Computed values

| compound | symmetry | observed | method | volume [A^3/atom] |
|---|---|---|---|---|
| Eu3In2P4 | Pnnm | volume 25.59 Å³/atom (90 K, diffraction) | HSE06 | 26.1 |
| Cr3Si | Pm-3n | volume 11.81 Å³/atom (diffraction) | HSE06+D3 | 13.8 |